Calculated properties

WC gives SnCoCuAg [F-43m] (pressure: 10 GPa) (remark: doubtful) a magnetic moment of 0.00 μB per atom. DFT-r2SCAN predicts that CuCo [P3m1] has a magnetic moment of 0.91 μB per atom. DFT-PBE predicts that CrPdO2 [C2/m] (uniaxial strain ε = -1.5% along [010]) has a magnetic moment of 0.00 μB per atom. PBE+rVV10L predicts that Co8NbAl2Ti [R3m] has a magnetic moment of 0.47 μB per atom. DFT-PBE predicts that β-manganese(II) pyrovanadate (uniaxial strain ε = -1.2% along [010]) has a magnetic moment of 0.91 μB per atom. SCAN gives 1T-MnLi2O2 (+1.5% uniaxial deformation along [0001], cell otherwise fixed) a magnetic moment of 1.00 μB per atom. DFT-PBE predicts that ScFeGe [P-62m] (-1% biaxial strain in the (10-10) plane) (remark: doubtful) has a magnetic moment of 0.59 μB per atom. DFT-PBE gives MnKS2 [C2/c] (uniaxial strain ε = -0.8% along [100]) a magnetic moment of 0.50 μB per atom. SCAN predicts that AlNiFeMn [F-43m] has a magnetic moment of 1.00 μB per atom. DFT-PBEsol gives RuCo3GeSi3 [R3] a magnetic moment of 0.11 μB per atom. DFT-PBE gives FeI3O9 [P63] (remark: not the ground state) a magnetic moment of 0.38 μB per atom. DFT-r2SCAN predicts that VMnO4 [Cmmm] has a magnetic moment of 0.67 μB per atom. DFT-PBE predicts that RuZrSr2O6 [C2/m] (uniaxial strain ε = +1.5% along [100]) has a magnetic moment of 0.20 μB per atom. AM05 gives MnFeCo3Ni3 [P4mm] a magnetic moment of 1.32 μB per atom. DFT-r2SCAN gives LiNiAs2O7 [P21] a magnetic moment of 0.09 μB per atom. DFT-PBE gives MnCoSb2As2 [Pm] (+3.6% shear strain between [010] and [001]) a magnetic moment of 0.34 μB per atom. DFT-r2SCAN gives CrAgSeTe [R3m] ((0001) in-plane biaxial strain of -1.5%) a magnetic moment of 0.75 μB per atom. DFT-HSE06 predicts that La2ScFeO6 [P4/mmm] has a magnetic moment of 0.30 μB per atom. DFT-PBE gives CoLi2Cl4 [Cmmm] a magnetic moment of 0.43 μB per atom. As measured, it has a saturation moment per atom of 0.34 μB (powder, in a saturating field, 2.5 K, SQUID magnetisation at 70 kOe). DFT-PBE gives MnMgF4 [Cmmm] (uniaxial strain ε = +1% along [010]) a magnetic moment of 0.83 μB per atom. DFT-PBE predicts that PdPtFe2 [I4/mmm] has a magnetic moment of 1.65 μB per atom. DFT-PBE predicts that FeMn2Te3 [R-3c] has a magnetic moment of 1.44 μB per atom. DFT-r2SCAN gives CdGeCrO4 [Pnma] a magnetic moment of 0.00 μB per atom. DFT-PBEsol predicts that Fe2Co4InPb [R-3m] has a magnetic moment of 1.39 μB per atom.